| compound | space group | case | functional | remark | result | measured |
|---|---|---|---|---|---|---|
| NbAsP | P2/m | SL with (m, n) = (1, 1) | LAK | doubtful: it includes the strain energy of another functional's geometry | heat of formation -0.56 eV atom⁻¹ | - |
| GaN | - | - | vdW-DF-cx | - | elastic tensor component C33 381.4 GPa; elastic tensor component C44 92.73 GPa; Poisson's ratio (Voigt–Reuss–Hill average) 0.261; Vickers hardness (empirical model) 15.94 GPa; polycrystalline longitudinal elastic wave velocity v_l 7.396 km s⁻¹; isotropic aggregate V_S 4.208 km s⁻¹ | C33 398 GPa (single crystal, 300 K), C44 105 GPa (wurtzite, single crystal, bulk), Poisson's ratio 0.183 (298 K), microindentation hardness 10.2 GPa (wurtzite), longitudinal speed of sound 7.8 km/s (from the single-crystal elastic constants), transverse speed of sound 4.444 km/s (single crystal, average of measured single-crystal elastic constants) |
| AgCu2InBi2 | P-4m2 | - | PBEsol | - | heat of formation 0.11 eV atom⁻¹ | - |
| NiPt3Fe2 | P4/mmm | - | HSE06 | - | net magnetization 1.48 μB/atom | - |